With PET-MAD-S 1.6 (machine-learned potential), we obtain for Hf2ZrNbN4 in P-6m2 (remark: without LO-TO splitting) a highest-frequency Γ mode without LO–TO splitting of 660 cm^-1.
With DFT (PBEsol), we obtain for Gd3FeAlS7 in P63 a largest local magnetic moment (spin contribution) of 6.896 Bohr magnetons.
When Co0.75Mn0.25 (alloy, Fm-3m) is measured, the ordered moment is 0.6 μB (for Co, average moment). Calculations on MnCo3 in P-6m2 with WC (remark: doubtful) yield a DOS within ~0.2 eV of EF of 1.362 states/eV per atom, an average Fermi velocity of 2.705 10⁵ m/s, a spin polarisation near the Fermi level of 6.78 % and a largest local magnetic moment (spin contribution) of 1.437 Bohr magnetons.
With HSE06 hybrid DFT, we obtain for a substitutional Co impurity at the Ti site in beta-Ti3Au (1-in-24 replacement) a substitution energy E_sub of 0.96 eV.